Computed values

* Al4AsP2Sb (Pmm2): DFT (PBE) volume 23.6 Å³ per atom
* rhombohedral ZnMgO2 (#166), indium substitutional on magnesium, 1/7 substitution: DFT (PBEsol) lattice constant a 3.054 Å, lattice constant c 14.82 Å, mean distance from the doped site to its 6 nearest neighbours 2.216 Å, change in volume per atom 4.607 %
* trigonal GeBi2Sb2Te7 (#156), sulfur substitutional on tellurium (site 5 of 7), 1/21 substitution: rev-vdW-DF2 (remark: doubtful) substitution energy -0.21 eV
* monoclinic Si2GeN4 (#11), neutral nitrogen monovacancy (site 2 of 4), 28-site supercell, all Δμ = 0 relative to the elemental phases: DFT-LDA formation energy 5.03 eV
* wurtzite CdTe (P63mc), under +1.6% of biaxial strain in the (0001) plane: DFT (PBEsol) (remark: doubtful) lattice constant c 7.458 Å; vs experiment: unstrained CdTe (P63mc): a = 4.57, c = 7.47 Å
* orthorhombic Al2Sc3YN6 (#25): RPBE (remark: doubtful: it includes the strain energy of another functional's geometry) formation energy -1.51 eV per atom
* LiMgPtSn (F-43m): DFT (PBEsol) density of states within about 0.2 eV of the Fermi level 0.268 states/eV per atom, mean Fermi velocity 9.720 10⁵ m/s
* tetragonal SnPt2Y2Ge (#115): DFT (r2SCAN) volume 23.1 Å³ per atom